Q: What does HSE06 hybrid DFT give for a nanosheet of CrOBr?
A: The theoretical band gap is 3.0 eV.

Q: What does DFT (PBEsol) give for Mg2CdZnTe4 (P3m1) (P3m1 order with 20% unlike pairs)?
A: The theoretical band gap is 1.1 eV.

Q: What does rSCAN give for TaVMoO8 (Cm) (-3% biaxial strain in the (100) plane)?
A: The theoretical band gap is 1.3 eV.

Q: What does LDA (VWN) give for Ga2SeTe2 (#166)?
A: The theoretical band gap is 0.0 eV.
Measurements on Ga2SeTe2 (defect zincblende, vacancies without long-range order, F-43m) find a band gap of 1.27 eV (optical transmission and reflectance).

Q: What does LDA (VWN) give for a nanosheet of PbSnSe3 (+2.4% uniaxial strain in its plane, at right angles to a shortest lattice vector)?
A: The theoretical band gap is 0.0 eV.

Task: estimate the DFT (PBE) result for Cu2NI (#119).
Answer: theoretical band gap 0.0 eV

Q: What does AM05 give for a nanosheet of SnSe2?
A: The theoretical band gap is 0.8 eV.

Task: estimate the HSE06@PBE result for MgY2O4 (#139) (at 4 GPa).
Answer: theoretical band gap 4.8 eV

Task: estimate the GLLB-SC result for In6AlGaS8 (#38) (+2.4% biaxial strain in the (010) plane).
Answer: theoretical band gap 1.7 eV

Task: estimate the r2SCAN+D3(BJ) result for B6N5P (P-6m2) (at 2 GPa) (remark: doubtful: the gap is so narrow that the bands may be crossed or inverted).
Answer: theoretical band gap 0.1 eV

Q: What does HSE06@PBE give for Sr2ZrPbO6 (P4/m) (on the lattice of Sr2ZrSnO6)?
A: The theoretical band gap is 3.3 eV.

Q: What does GW (G₀W₀@PBEsol) give for tetragonal SrHfO3 (#140)?
A: The theoretical band gap is 5.8 eV.
When SrHfO3 (cubic perovskite, Pm-3m) is measured, the band gap is 6.1 eV.

Task: estimate the r2SCAN meta-GGA result for PdRu3Si4 (#38) (on the lattice of PdNi3Si4).
Answer: theoretical band gap 0.0 eV

Q: What does DFT-LDA give for ZnCr2O4 (#141) (+1.5% biaxial strain in the (001) plane)?
A: The theoretical band gap is 1.0 eV.

Q: What does PW91 give for Cd2SeTe (P3m1) (+0.8% biaxial strain in the (0001) plane)?
A: The theoretical band gap is 0.2 eV.

Q: What does PBE0@PBE give for a nanosheet of Ge2BiSb3Te8 (+1.5% biaxial strain in its plane)?
A: The theoretical band gap is 1.1 eV.